PBE+D3(BJ) predicts that SbSeI (Pnma) (+1% uniaxial strain along [100]) has an a of 8.714 angstrom, a lattice parameter b of 4.107 angstrom, a c of 10.35 angstrom, a density of 5.876 g/cm^3, a mean nearest-neighbor separation of 2.817 angstrom and a minimum distance from I to its nearest neighbors of 3.150 angstrom. As measured, SbSeI (Pnma) has a = 8.698, b = 4.127, c = 10.412 Å (diffraction, on the paper's own axes). As measured, unstrained SbSeI (Pnma) has a density of 5.88 g/cm³ (298 K, X-ray).

PBE+D3 gives MgS (F-43m) a mean atomic volume of 23.0 Å^3/atom. Experiment gives MgS (Fm-3m) a volume of 17.61 Å³/atom (diffraction).

r2SCAN gives ThAu₂ (P6/mmm) (at 1.5 GPa) a calculated VBM–CBM gap of 0.00 eV.

HSE06@PBE gives InGaO3 (R32) (+2.4% biaxial strain in the (0001) plane, other dimensions held) a calculated VBM–CBM gap of 2.43 eV. Experiment gives unstrained InGaO3 (β-Ga2O3 type, C2/m) a band gap of 3.3 eV (approximate).

AM05 predicts that NaBCl₄ (Cmcm) has an effective mass of electrons of 0.47 mₑ.

MACE-MPA-0 (machine-learned potential) gives zinc-blende cuprous chloride (remark: without LO-TO splitting) a highest Γ-point phonon frequency of 143 1/cm. In experiments on it, the highest zone-centre phonon is 166 cm⁻¹ (4.2 K, inelastic neutron scattering).

PBEsol predicts that KYPdO₃ (Imm2) has a calculated E_g^dir of 0.896 eV.

PBEsol predicts that Cs2AgBiBr6 (Fm-3m) (-2.4% biaxial strain in the (001) plane) has a mean atomic volume of 34.0 Å^3/atom.

r2SCAN gives LiCaPb (P-6m2) a formation energy from the elements of -0.60 eV per atom.

PBEsol predicts that titanium(II) selenide (TiSe) (Pnma) has a mean density of states in a window of roughly ±0.2 eV centred on E_F of 0.540 states/eV per atom.

PBEsol predicts that TaNbMo₂Ir₄Si₄ (Pm) has a mean density of states in a window of roughly ±0.4 eV centred on E_F of 0.528 states/eV per atom, a degree of spin polarisation around E_F of 1.82 % and a maximum local spin moment of 0.344 Bohr magnetons.

PBEsol predicts that KBiF6 (P42/mcm) has a calculated E_g^dir of 2.995 eV.

PBE gives Sn2BiTaO6 (R-3) (remark: doubtful) an effective mass of electrons of 1.90 mₑ.

PBE predicts that Ti₂NbS₂Se₄ (P3m1) (on the lattice of Ti2VS2Se4) has a mean density of states in a window of roughly ±0.2 eV centred on E_F of 0.415 states/eV per atom.

PBEsol gives CuGaW₂O₈ (P2) a B_0 of 175 GPa.

PBEsol gives NaAgH2O2 (Pma2) (+2.4% biaxial strain in the (010) plane, other dimensions held) (remark: doubtful) a directionally averaged hole effective mass (harmonic mean) of 2.434 mₑ.

PBE predicts that MgPdF₄ (Cmmm) (-1% biaxial strain in the (010) plane) has a first-shell F bond distance (max.) of 2.201 angstrom and an out-of-plane strain normal to (010) of 1.028 %.

LDA gives a free-standing 2D crystal of InScSTe₂ a lowest optical phonon frequency at Γ (imaginary shown as negative) of 23.34 1/cm.

PET-OMAD-S (machine-learned potential) predicts that Ga₆PAs₅ (P3m1) (remark: without LO-TO splitting) has a highest Γ-point phonon frequency of 351 1/cm.

PBEsol gives Co₂Ag₃Cu (P2/m) (at 1.5 GPa) an a of 4.738 angstrom, a lattice parameter b of 2.647 angstrom, a c of 6.588 angstrom, a density of 10.17 g/cm^3, a mean nearest-neighbor separation of 2.566 angstrom and a minimum distance from Co to its nearest neighbors of 2.440 angstrom.

r2SCAN predicts that RbKS₃ (Cmc2₁) has an effective mass of electrons of 0.63 mₑ.

LDA gives MgLa2S4 (Fd-3m) (at 4.5 GPa) a mean atomic volume of 25.5 Å^3/atom.

PW91 predicts that Sn₃Ge (P-4m2) (-2.4% biaxial strain in the (001) plane, other dimensions held) has a calculated VBM–CBM gap of 0.00 eV.

PBE predicts that K₄AgAuBi₂ (C2/m) (+1% biaxial strain in the (100) plane) has a directionally averaged hole effective mass (harmonic mean) of 1.131 mₑ, a strain energy per atom of 0.401 meV atom⁻¹ and an average in-plane stress (tensile positive) of 0.212 GPa.

PBE predicts that FeAlN2O8 (C2) (remark: doubtful) has a directionally averaged hole effective mass (harmonic mean) of 3.386 mₑ.

PBE predicts that In₂PAs (R3m) (+2.4% biaxial strain in the (11-20) plane, other dimensions held) has a mean nearest-neighbor separation of 2.648 angstrom, a minimum distance from In to its nearest neighbors of 2.633 angstrom and a first-shell In bond distance (max.) of 2.730 angstrom.

HSE06 gives In₂PBr (P-6m2) a calculated E_g^dir of 1.162 eV.

PBEsol gives NbPSe (Immm) (+3% uniaxial strain along [010]) a mean density of states in a window of roughly ±0.2 eV centred on E_F of 0.528 states/eV per atom, a strain energy per atom of 9.888 meV atom⁻¹ and a stress along the uniaxial loading direction (positive for tension) of 5.322 GPa.

PBE predicts that TiSi (Cmmm) has a mean density of states in a window of roughly ±0.2 eV centred on E_F of 0.570 states/eV per atom, a Voigt–Reuss–Hill shear modulus of 45.79 GPa and a modulus of elasticity (Hill average) of 122.9 GPa. Experiment gives TiSi (Pnma) a Young's modulus of 214.84 GPa.

PBE predicts that NbMnFe₄ (P-6m2) (+2% biaxial strain in the (0001) plane) has a mean density of states in a window of roughly ±0.4 eV centred on E_F of 0.998 states/eV per atom, a degree of spin polarisation around E_F of 2.31 %, a maximum local spin moment of 3.361 Bohr magnetons, a strain energy per atom of 9.673 meV atom⁻¹ and an average in-plane stress (tensile positive) of 6.112 GPa.

LAK gives Pb₄SnSe₅ (I4/mmm) a calculated E_g^dir of 0.724 eV.

r2SCAN gives Fe₄Co (R-3m) a net spin moment of 2.48 μB/atom.